Calculated properties

At the MACE-MPA-0 (machine-learned potential) level, CoPd₄Ni₂Au (P4mm, no. 99) shows an E_form of 0.02 eV atom⁻¹.
At the PET-OMat-S (machine-learned potential) level, Ge2Si11C (Imm2) (remark: without LO-TO splitting) shows a highest Γ-point phonon frequency of 554 cm^-1.
According to r2SCAN-L, Hf₄V₅ (I4/mmm, no. 139) has a density of states N(E) averaged over approximately EF ± 0.2 eV of 1.499 states/eV per atom, a spin polarization P close to the Fermi level of -22.73 % and a largest on-site spin moment of 1.720 Bohr magnetons.
At the rev-vdW-DF2 level, V₂Nb₂S₅Se₃ (Pm, no. 6) shows a ⟨dNN⟩ (Nb site, 6-fold coordination) of 2.511 Å.
At the PET-OMat-S (machine-learned potential) level, ZrCo6P4 (P-6m2) shows a volume per atom of 11.5 Å³ per atom.
According to r2SCAN meta-GGA, V₄CdO₁₀ (Amm2, no. 38) has a magnetization M of 0.13 μB per atom.
According to vdW-DF-C09, ordered Cs₀.₅Rb₁.₅S (P4̄m2, no. 115) has a computed energy gap of 1.88 eV.
At the rVV10 level, C₅H₁₀N₂O₇P₂ (P1̄, no. 2) shows a volume per atom of 9.1 Å³ per atom. Experimentally, C5H10N2O7P2 (P-1) has a volume of 9.14 Å³/atom (298 K, diffraction).